crystal & space group & system & functional & remark & result & experimental value \\
\hline
TiZrO4 & Pc & - & PBE & - & calculated density 5.014 g/cm³; mean nearest-neighbor separation 1.924 Å; length of lattice vector a 5.000 Å; unit-cell parameter b 5.001 Å; lattice parameter c 5.413 Å; angle between the a and c axes of the conventional cell 96.33 degrees & TiZrO4 (orthorhombic, Pbcn): density 5.06 g/cm³ \\
Ta2SbVO10 & Pm & - & PBEsol & doubtful: it includes the strain energy of another functional's geometry & ΔH_f -2.26 eV/atom & - \\
ordered CdS0.5Se0.5 & R3m, no. 160 & - & r2SCAN+D4 & doubtful & average high-frequency dielectric constant 5.957; zero-frequency electronic refractive index (directional average) 2.441 & CdS0.5Se0.5 (alloy, P63mc): refractive index 2.35 (film, transmission) \\
ordered Sn0.25Si0.75O2 & Immm, no. 71 & +3% biaxial strain parallel to (010) & r2SCAN+D3(BJ)-ATM & - & theoretical smallest valence-to-conduction band gap at the same k-point 3.834 eV & - \\
ordered AlP0.6As0.4 & R3m, no. 160 & - & PBE & - & directional harmonic mean hole mass ⟨1/m_h*⟩⁻¹ 0.296 m_0 & - \\
EuSrSeTe & R3m & -3% uniaxial strain along [0001] & MACE-MPA-0 (machine-learned potential) & - & ΔE vs. the undeformed cell 4.522 meV atom⁻¹; uniaxial stress σ (positive in tension) -1.400 GPa & - \\
Hg2Mg2S3Se & P3m1, no. 156 & - & PW91 & - & ΔH_f -0.78 eV/atom & - \\
ordered CdS0.8Se0.2 & R3m, no. 160 & +1.6% biaxial strain parallel to (10-10) & PBEsol & doubtful: the differences between the cells may be largely numerical noise or rounding & effective mass of electrons 0.09 m_0 & - \\
TaAlBa2O6 & Fm-3m, no. 225 & R-3 symmetry prior to optimization & PBEsol & - & ΔH_f -3.12 eV/atom & - \\
AlGa2In2P5 & F222, no. 22 & - & PET-OMat-S+D3(BJ) (machine-learned potential) & - & ΔE vs. Imm2 order -2.730 meV atom⁻¹ & - \\
Tl3BiV2O8 & P-3m1 & - & PBE+U & - & ΔH_f -1.84 eV/atom & - \\
ordered W0.5Mo0.5N & P3m1, no. 156 & - & PBEsol & - & ΔH_f -0.52 eV/atom & - \\
Ta3Zr2C5 & R-3m, no. 166 & - & RPBE & doubtful: it includes the strain energy of another functional's geometry & ΔH_f -0.79 eV/atom & - \\
Zr2SrBaO6 & Cmmm, no. 65 & - & PBEsol & - & relative energy vs. the Amm2 polymorph -4.58 meV atom⁻¹ & - \\
HgLi2SiTe4 & I-42m, no. 121 & - & MACE-MPA-0+D3(BJ) (machine-learned potential) & - & ΔH_f -0.40 eV/atom & - \\
chalcopyrite InAgS2 & - & -2% biaxial strain parallel to (110) & HSE06@PBE & - & theoretical band gap E_g 1.44 eV & unstrained InAgS2 (tetragonal chalcopyrite, I-42d): band gap 1.87 eV \\
ST12 C & - & - & RPBE & - & total energy with respect to the diamond structure 885.1 meV atom⁻¹ & - \\
3R-NbS2 & R3m & - & PBE+D3(BJ) & - & V/N 18.5 Å³/atom & - \\
IF3 & Cmc2_1, no. 36 & - & LDA & doubtful & effective mass of electrons 2.03 m_0 & - \\
Pt2SnTiS8 & C2/m, no. 12 & - & PW91 & - & effective mass of electrons 0.40 m_0 & - \\
NbAlPb2O6 & P4/mmm, no. 123 & - & LDA & doubtful & effective mass of electrons 0.40 m_0 & - \\
AlGaInSb3 & Imm2, no. 44 & uniaxially strained by -1% along [001] & PBEsol & - & ΔE vs. the undeformed cell 0.450 meV atom⁻¹; uniaxial stress σ (positive in tension) -0.464 GPa & - \\
ordered ZnSe0.5Te0.5 & R3m, no. 160 & +3% strain along the [0001] axis, no transverse cell relaxation & LDA & - & theoretical band gap E_g 0.33 eV & unstrained ZnSe0.5Te0.5 (alloy, F-43m): band gap 2.12 eV \\
HgSn3Se4 & R-3m, no. 166 & - & r2SCAN & - & V/N 26.3 Å³/atom & - \\
InAlO3 & R3c & - & r2SCAN & doubtful & directional harmonic mean hole mass ⟨1/m_h*⟩⁻¹ 2.759 m_0 & - \\
WSi & Cmmm, no. 65 & - & LDA & - & electronic DOS in a window of about ±0.2 eV centered on the Fermi energy 0.571 states/eV per atom; average electron speed at the Fermi level 8.221 10⁵ m/s & - \\
CuNi & P-6m2, no. 187 & - & PBE & - & V/N 11.4 Å³/atom & - \\
ScGe2InTe5 & P3m1 & - & rev-vdW-DF2 & doubtful & electronic DOS in a window of about ±0.2 eV centered on the Fermi energy 0.148 states/eV per atom & - \\
Co3RuNb2 & P6_3/mmc, no. 194 & - & r2SCAN & - & electronic DOS in a window of about ±0.4 eV centered on the Fermi energy 1.152 states/eV per atom; spin polarization near the Fermi level -15.02 %; max. atomic spin moment m_s 1.527 Bohr magnetons & - \\
TiMgO3 & P4mm, no. 99 & - & PBE & doubtful & effective mass of electrons 1.07 m_0 & - \\
BiCuAsCl & R3m, no. 160 & - & LDA & doubtful: it includes the strain energy of another functional's geometry & ΔH_f -0.22 eV/atom & - \\
rock-salt PbS & Fm-3m, no. 225 & 4 GPa & WC & - & V/N 24.5 Å³/atom & PbS (Fm-3m) at ambient pressure: volume 25.98 Å³/atom (200 K, diffraction) \\